DFT results

Crystal, Symmetry, Theory, Remark, Result, observed
HfTiN, "Cmmm, orthorhombic", r2SCAN+DMFT at 600 K with no U on the anions, -, ratio of DMFT to DFT optical spectral weight up to 0.5 eV 98 %; daylight transmittance at a film thickness of 10 nm from dynamical mean-field theory 28.7 %; fraction of incident solar energy absorbed by the flat metal surface in DMFT 48 %; α_DMFT(λ = 633 nm) 52.1 per μm; DMFT reflectance at 633 nm 48 %; theoretical paramagnetic-state gap in the dynamical mean-field theory calculation of optical properties 0.0 eV, -
Ti2VO4, Fdd2, r2SCAN+DMFT at 600 K with no U on the anions, "as a metal, which may be false", ratio of DMFT to DFT optical spectral weight up to 0.5 eV 74 %; DMFT-calculated visible light transmission (VLT) through a 10 nm metal layer 70 %; fraction of incident solar energy absorbed by the flat metal surface in DMFT 58 %; α_DMFT(λ = 633 nm) 34.9 per μm; DMFT reflectance at 633 nm 38 %; paramagnetic-phase gap from DMFT optics 0.0 eV, -
rock-salt TiN, Fm-3m, r2SCAN+DMFT at 600 K with no U on the anions, -, ratio of DMFT to DFT optical spectral weight up to 0.5 eV 89 %; DMFT-calculated visible light transmission (VLT) through a 10 nm metal layer 71 %; DMFT solar absorptance of a flat surface 25.1 %; α_DMFT(λ = 5000 nm) 72.2 per μm; DMFT reflectance at 5000 nm 97 %; theoretical paramagnetic-state gap in the dynamical mean-field theory calculation of optical properties 0.0 eV, "band gap = 0 eV (rock-salt (B1), a metal, no gap)"
Ti8N5, P-4m2, r2SCAN+DMFT at 600 K with no U on the anions, -, ratio of DMFT to DFT optical spectral weight up to 0.5 eV 96 %; DMFT-calculated visible light transmission (VLT) through a 10 nm metal layer 27 %; DMFT solar absorptance of a flat surface 41 %; α_DMFT(λ = 5000 nm) 29.1 per μm; DMFT reflectance at 5000 nm 86 %; theoretical paramagnetic-state gap in the dynamical mean-field theory calculation of optical properties 0.0 eV, -
CaNiN, "P42/mmc, tetragonal", r2SCAN+DMFT at 600 K with no U on the anions, -, ratio of DMFT to DFT optical spectral weight up to 0.5 eV 84 %; daylight transmittance at a film thickness of 10 nm from dynamical mean-field theory 68.4 %; fraction of incident solar energy absorbed by the flat metal surface in DMFT 59 %; α_DMFT(λ = 633 nm) 20.4 per μm; DMFT reflectance at 633 nm 29 %; theoretical paramagnetic-state gap in the dynamical mean-field theory calculation of optical properties 0.0 eV, -
BiNi2InO6, "R3, rhombohedral", r2SCAN+DMFT at 600 K with no U on the anions, "as a metal, which may be false", ratio of DMFT to DFT optical spectral weight up to 0.5 eV 9 %; DMFT-calculated visible light transmission (VLT) through a 10 nm metal layer 72 %; fraction of incident solar energy absorbed by the flat metal surface in DMFT 80 %; α_DMFT(λ = 633 nm) 10.3 per μm; DMFT reflectance at 633 nm 19 %; paramagnetic-phase gap from DMFT optics 0.0 eV, -
Ti8CN7, Fm-3m, r2SCAN+DMFT at 600 K with no U on the anions, -, ratio of DMFT to DFT optical spectral weight up to 0.5 eV 92 %; DMFT-calculated visible light transmission (VLT) through a 10 nm metal layer 70 %; DMFT solar absorptance of a flat surface 32.1 %; α_DMFT(λ = 5000 nm) 62.9 per μm; DMFT reflectance at 5000 nm 95 %; theoretical paramagnetic-state gap in the dynamical mean-field theory calculation of optical properties 0.0 eV, -
TiTaN, P3m1, r2SCAN+DMFT at 600 K with no U on the anions, -, ratio of DMFT to DFT optical spectral weight up to 0.5 eV 80 %; DMFT solar absorptance of a flat surface 45 %; DMFT reflectance at 5000 nm 84 %; theoretical paramagnetic-state gap in the dynamical mean-field theory calculation of optical properties 0.0 eV, -
Hf2Ti3N4, "P-3m1, trigonal", r2SCAN+DMFT at 600 K with no U on the anions, -, ratio of DMFT to DFT optical spectral weight up to 0.5 eV 95 %; DMFT-calculated visible light transmission (VLT) through a 10 nm metal layer 38 %; DMFT solar absorptance of a flat surface 38.5 %; α_DMFT(λ = 5000 nm) 38.6 per μm; DMFT reflectance at 5000 nm 89 %; theoretical paramagnetic-state gap in the dynamical mean-field theory calculation of optical properties 0.0 eV, -
BiRu2O6, "P-31m, trigonal", r2SCAN+DMFT at 600 K with no U on the anions, "as a metal, which may be false", ratio of DMFT to DFT optical spectral weight up to 0.5 eV 102 %; daylight transmittance at a film thickness of 10 nm from dynamical mean-field theory 61.9 %; fraction of incident solar energy absorbed by the flat metal surface in DMFT 63 %; α_DMFT(λ = 633 nm) 16.7 per μm; DMFT reflectance at 633 nm 20 %; theoretical paramagnetic-state gap in the dynamical mean-field theory calculation of optical properties 0.0 eV, -
spinel LiTi2O4, -, r2SCAN+DMFT at 600 K with no U on the anions, -, ratio of DMFT to DFT optical spectral weight up to 0.5 eV 79 %; DMFT-calculated visible light transmission (VLT) through a 10 nm metal layer 95 %; DMFT solar absorptance of a flat surface 78.6 %; α_DMFT(λ = 5000 nm) 20.2 per μm; DMFT reflectance at 5000 nm 89 %; theoretical paramagnetic-state gap in the dynamical mean-field theory calculation of optical properties 0.0 eV, -
Ti3O5, C2/m, r2SCAN+DMFT at 600 K with no U on the anions, -, ratio of DMFT to DFT optical spectral weight up to 0.5 eV 80 %; DMFT-calculated visible light transmission (VLT) through a 10 nm metal layer 82 %; DMFT solar absorptance of a flat surface 65.6 %; α_DMFT(λ = 5000 nm) 24.4 per μm; DMFT reflectance at 5000 nm 80 %; theoretical paramagnetic-state gap in the dynamical mean-field theory calculation of optical properties 0.0 eV, "band gap = 0.3 eV (single crystal, 295 K, onset of optical conductivity from polarized reflectivity)"